tetragonal RbFe2Bi2 in No. 139, spins antiparallel between neighbouring (100) planes by PW91 → density of states within about 0.4 eV of the Fermi level 0.807 states/eV per atom, largest spin moment on one atom 2.610 μB
hexagonal SiGe in No. 187, +2% uniaxial strain parallel to [11-20] by DFT-PBEsol → energy relative to the unstrained cell 3.784 meV/atom, uniaxial stress, positive in tension 2.897 GPa
tetragonal Na2LiInP2 in No. 115 by PET-OMAD-S (machine-learned potential) → elastic constant C44 21.34 GPa, Poisson's ratio (Hill average) 0.239, longitudinal speed of sound in a polycrystal 4.789 km/s, transverse speed of sound in a polycrystal 2.803 km/s, elastic Debye temperature 339.1 K
tetragonal Zr2PdNi in No. 123 by DFT-PBE → formation energy -0.5 eV/atom
monoclinic SnWO5 in No. 6 by DFT-PBE (remark: doubtful) → electron effective mass 0.52 m_e
BaPtSb in P-6m2 by DFT-PBE (remark: doubtful) → mean Fermi velocity 4.357 10⁵ m/s
B2 CoFe in Pm-3m, -3% uniaxial strain along [110] by DFT (r2SCAN) (remark: without LO-TO splitting) → highest zone-center phonon 295 cm-1
Ta2NbCN2 in Cm, Cm order with 67% unlike pairs by optB88-vdW (remark: doubtful: it includes the strain energy of another functional's geometry) → energy relative to the Pm order 4.993 meV/atom
VSnS4 in P3m1, no spin by DFT (LDA) → volume 19 Å³/atom
rhombohedral TaMo4 in No. 166 by DFT-PBE → computed band gap 0.0 eV
trigonal In2PSb in No. 156 by DFT (LDA) → lowest optical phonon at the zone centre (negative if imaginary) 36.33 cm⁻¹
tetragonal LiAlZr2O6 in No. 123 by DFT-PBE → lattice constant a 4.056 Å, lattice constant c 8.185 Å, density 3.852 g/cm³, mean distance to the nearest neighbour 2.178 Å
monoclinic SnGe in No. 12, +1.5% biaxial strain parallel to (001) by PET-OMAD-S (machine-learned potential) → lowest optical phonon at the zone centre (negative if imaginary) 42.14 cm⁻¹
CaF2-type NiSi2, +3% biaxial strain parallel to (001) by GFN1-xTB (tight binding) → volume 15 Å³/atom [measured: unstrained NiSi2 (Fm-3m): volume 13.17 Å³/atom (diffraction)]
orthorhombic HfZr3S8 in No. 65 by PET-OMat-S (machine-learned potential) (remark: doubtful: it relaxed to a cell whose proportions differ from the given one's by over 8%) → volume 20 Å³/atom
monoclinic AlTaO4 in No. 12, -0.75% uniaxial strain parallel to [010] by DFT (r2SCAN) → hole mass (harmonic mean over directions) 2.640 m_e, energy relative to the unstrained cell 0.711 meV/atom, uniaxial stress, positive in tension -2.363 GPa
1T-SnSe2 in No. 164, +1.2% biaxial strain parallel to (0001) by PBE+D3(BJ) → strain normal to the (0001) plane -1.448 %
trigonal Ga3N2As in No. 156, +0.5% biaxial strain parallel to (0001) by WC → density of states within about 0.2 eV of the Fermi level 0.112 states/eV per atom
orthorhombic AgNiO2 in No. 63 by DFT-PBE → magnetic moment 0.0 μB/atom
trigonal Y3ScIn4B4N12 in No. 156 by PET-MAD-S 1.6 (machine-learned potential) → elastic constant C44 45.57 GPa, Poisson's ratio (Hill average) 0.260, longitudinal speed of sound in a polycrystal 5.336 km/s, transverse speed of sound in a polycrystal 3.039 km/s, elastic Debye temperature 433.6 K
Ba2Hf2P3Cl3 in P-6m2 by MS2 → computed band gap 0.0 eV
Rb2VNbO6 in Fm-3m by DFT-PBEsol (remark: doubtful) → electron effective mass 0.37 m_e
orthorhombic SnO in No. 31 by PBE+D3(BJ) → volume 19 Å³/atom [measured: SnO (P4/nmm): volume 17.48 Å³/atom (diffraction)]
rhombohedral Ge7Si3 in No. 160, P = 1 GPa by MACE-MPA-0 (machine-learned potential) → volume 22 Å³/atom